Calculated properties

compound & space group & system & measured & method & remark & result \\
\hline
CsPt8Si8 & No. 2 & - & - & DFT-r2SCAN & - & bulk modulus 130 GPa \\
Nd2CuGa3 & No. 191 & (11-21) surface & - & DFT-r2SCAN & - & surface energy 1.13 J/m² \\
Mg5Rh4Hg2 & No. 166 & - & - & DFT-r2SCAN & - & density 8.84 g/cm³; energy above competing phases 49 meV/atom; cohesive energy 3.22 eV/atom; states at Fermi level 0.38 per eV per atom \\
Nb4O5 & No. 137 & - & - & DFT-r2SCAN & - & density 7.02 g/cm³; cohesive energy 6.85 eV/atom \\
Cs3Sc2AlF12 & P-1 & - & - & DFT-r2SCAN & - & net moment 0.00 μB per atom \\
Rb2GdYO4 & No. 10 & - & - & an estimate of Ce³⁺'s light (r2SCAN+U ΔSCF and a learned potential's force constants, scaled to measurement) & - & estimated energy of Ce³⁺'s 5d-4f emission 1.97 eV \\
zirconium silicon selenide & No. 139 & - & ZrSiSe (P4/nmm): volume = 18.30 Å³/atom (diffraction) & DFT-r2SCAN & - & volume 20.1 Å³ per atom \\
InGaTeSe & No. 187 & - & - & the study of doping limits (r2SCAN+rVV10, against HSE06's band edges) & - & p-type doping limit above the valence-band top -0.77 eV \\
Pd2Se3 & No. 11 & without spin polarization & - & r2SCAN+rVV10 & - & volume 23.7 Å³ per atom \\
potassium beryllium fluoroborate & No. 155 & - & optical gap = 8.45 eV (UV absorption edge) & DFT-HSE06 & - & calculated band gap 8.14 eV \\
Li4Mn2V3Sb3O16 & Cm & - & - & r2SCAN+U & - & net moment 0.00 μB per atom \\
LiRhAl2 & Fm-3m & - & volume = 13.35 Å³/atom (diffraction) & DFT-r2SCAN & - & volume 13.4 Å³ per atom \\
Ca9Pd6H2 & No. 148 & - & - & DFT-r2SCAN & - & net moment 0.00 μB per atom \\
Zn3SiP2Br4 & No. 115 & - & - & r2SCAN+rVV10 & - & energy of formation -0.74 eV per atom \\
Y11ThTa3TcO28 & No. 3 & - & - & DFT-r2SCAN & - & volume 13.3 Å³ per atom \\
SrCu2O2 & No. 141 & - & - & optB86b-vdW & - & net moment 0.00 μB per atom \\
Rh2HfGe & No. 139 & (1 1 4) surface & - & DFT-r2SCAN & - & work function 3.97 eV \\
Ba2Y(CO3)2F3 & No. 60 & - & volume = 13.87 Å³/atom (diffraction) & DFT-r2SCAN & - & volume 13.9 Å³ per atom \\
LiGdAg2Ir2(SO4)6 & No. 9 & - & - & DFT-HSE06 & - & calculated least direct gap 4.09 eV \\
Ba3Ta3O10 & No. 12 & - & - & DFT-r2SCAN & - & density 7.83 g/cm³; energy above competing phases 39 meV/atom; cohesive energy 6.88 eV/atom; states at Fermi level 0.21 per eV per atom \\
La2MgSiN4 & No. 11 & - & - & DFT-HSE06 & - & calculated least direct gap 2.19 eV; calculated band gap with spin-orbit coupling 2.02 eV \\
VSiO(PO4)2 & P4/ncc & - & - & r2SCAN+U & - & calculated band gap once filled with Li 0.88 eV \\
Ti4(CN2)N4 & Immm & - & - & DFT-r2SCAN & - & energy of formation -1.35 eV per atom \\
NaSnTe & No. 164 & - & - & r2SCAN+rVV10 & - & energy of formation -0.52 eV per atom \\
h-boron nitride & No. 194 & - & Young's modulus = 84.83 GPa (α, ceramic, 298 K, hot-pressed, parallel to pressing direction); BN (zincblende, F-43m): shear modulus = 399 GPa (single crystal, Brillouin scattering) & r2SCAN+D4 & - & shear modulus 99 GPa; Young's modulus 242 GPa \\
LiCaAlN2 & P2/m & (100) surface & - & DFT-r2SCAN & - & surface energy 1.27 J/m² \\
ZrZnGa2 & No. 131 & (1 1 3) surface & - & DFT-r2SCAN & - & work function 4.15 eV \\
chalcopyrite ZnSiP2 & I-42d & interstitial H & - & the study of a defect (r2SCAN, against HSE06's band edges) & - & defect's formation energy in mid-gap, under the growth that favours it 1.73 eV \\
NaInGeSe4 & P1 & - & - & r2SCAN+rVV10 & - & net moment 0.00 μB per atom \\
PbFCl-type neodymium oxychloride & - & - & - & DFT-HSE06 & 4f moments left out & net moment 0.00 μB per atom \\
sinhalite (MgAlBO4) & - & neutral O vacancy defect & - & DFT-r2SCAN & - & change of the net moment by a vacancy 0.00 μB \\
CsB4CN3 & P63/mmc & - & - & DFT-r2SCAN & - & bulk modulus 89 GPa \\